Calculations on LiInSe2 in I4/mcm with PW91 yield an average volume per atom of 24.6 Å3/atom. With PBE, we obtain for Hf3SnO8 in P4/mmm an average volume per atom of 11.1 Å3/atom. With rev-vdW-DF2, we obtain for Ge2SbPTe5 in P3m1 an average volume per atom of 28.1 Å3/atom. With r2SCAN, we obtain for MgCd2ZnTe4 in Cm an average volume per atom of 33.1 Å3/atom. With PBEsol, we obtain for HfTiN2 in C2 (biaxial ε∥ = +2.4%, (001) plane) an average volume per atom of 10.8 Å3/atom. Calculations on tetragonal BaC2 with LDA yield an average volume per atom of 21.7 Å3/atom. Calculations on willemite-II Si3N4 in I-43d (+1% biaxial strain in the (111) plane) with PBE yield an average volume per atom of 9.9 Å3/atom. Experiment gives unstrained Si3N4 (P63/m) a volume of 10.40 Å³/atom (295 K, diffraction). Calculations on CsBrF in I4/mmm (biaxial ε∥ = +1.5%, (001) plane) with PET-OMAD-S (machine-learned potential) yield an average volume per atom of 30.5 Å3/atom.